Computed values

According to TPSS, BVC2 (space group P3m1) has a near-Fermi-level density of states (DOS, window half-width ≈ 0.2 eV) of 0.324 states/eV per atom.

According to r²SCAN, GeTi3C3Sn (space group P3m1) (remark: doubtful: it includes the strain energy of another functional's geometry) has a ΔH_f of -0.10 eV atom⁻¹.

At the GGA-PBEsol level, beta-Ga2O3 (space group C2/m) (+1.2% biaxial strain in the (001) plane) shows a strain energy E_s of 2.463 meV/atom and a mean in-plane stress (negative in compression) of 3.921 GPa.

According to PET-OMat-S (machine-learned potential), ordered AlP0.5As0.5 (space group Pm) has a lowest optical phonon frequency at Γ (imaginary shown as negative) of 68.81 cm^-1.

At the GGA-PBEsol level, ordered Zr0.5Ti0.5O2 (space group P2_1/m) (under an applied pressure of 10 GPa) shows a theoretical min. direct gap of 2.942 eV. Experimentally, Zr0.5Ti0.5O2 (alloy, Pbcn) at ambient pressure has a band gap of 3.65 eV (diffuse reflectance at room temperature).

According to GGA-PBEsol, orthorhombic Mo2C has a near-Fermi-level density of states (DOS, window half-width ≈ 0.4 eV) of 0.564 states/eV per atom.

According to MACE-MPA-0 (machine-learned potential), ScB2N3 (space group Cm) has a V/N of 10.6 A^3/atom.

At the GGA-PBEsol level, Mg3P2 (space group P-3m1) shows an elastic constant C13 of 33.22 GPa, an elastic constant C33 of 104.0 GPa, an elastic constant C44 of 33.14 GPa, a polycrystalline Poisson's ratio ν (Hill average) of 0.297, a longitudinal wave velocity of the polycrystalline aggregate of 6.696 km/s and a transverse elastic wave velocity in the polycrystal of 3.596 km/s.

At the HSEsol level, Tl2OsBr6 (space group Fm-3m) (on the lattice of K2OsBr6) shows a maximum site-projected spin moment of 1.240 μB.

According to rSCAN, Li3Au5 (space group P3m1) has a near-Fermi-level density of states (DOS, window half-width ≈ 0.2 eV) of 0.308 states/eV per atom.

At the MACE-MPA-0 (machine-learned potential) level, CuFe2Co2Ni7 (space group P-4m2) shows a V/N of 11.2 A^3/atom.

At the GGA-PBEsol level, ZrSn2O (space group Cmmm) shows a ΔH_f of -0.72 eV atom⁻¹.